- Sn5RhCa in P4/mmm, no. 123: HSE06 hybrid DFT (remark: without LO-TO splitting) ω_max(Γ) 183 cm⁻¹
- ZnLaYAl in F-43m: r2SCAN meta-GGA (remark: without LO-TO splitting) ω_max(Γ) 220 cm⁻¹
- ZnNi3 in P4/mmm, no. 123: HSE06 hybrid DFT (remark: without LO-TO splitting) ω_max(Γ) 272 cm⁻¹
- ordered Hf0.75Ti0.25O2 in P-43m, no. 215: DFT (PBEsol) (remark: without LO-TO splitting) ω_max(Γ) 733 cm⁻¹
- L1₂-ordered AgPd3, under biaxial strain of -1.5% in the (001) plane: DFT (PBEsol) (remark: without LO-TO splitting) ω_max(Γ) 227 cm⁻¹
- RuLiP2O6 in R3, no. 146: DFT (PBEsol) (remark: without LO-TO splitting) ω_max(Γ) 1149 cm⁻¹
- Al2Nb in Cmmm, no. 65: DFT (PBEsol) (remark: without LO-TO splitting) ω_max(Γ) 382 cm⁻¹
- cadmium oxide in R3m, no. 160, uniaxial strain ∥ [0001]: +1%: DFT (PBEsol) (remark: without LO-TO splitting) ω_max(Γ) 450 cm⁻¹ [lab value: unstrained CdO (rocksalt, Fm-3m): highest zone-centre phonon = 262 cm⁻¹ (infrared measurements)]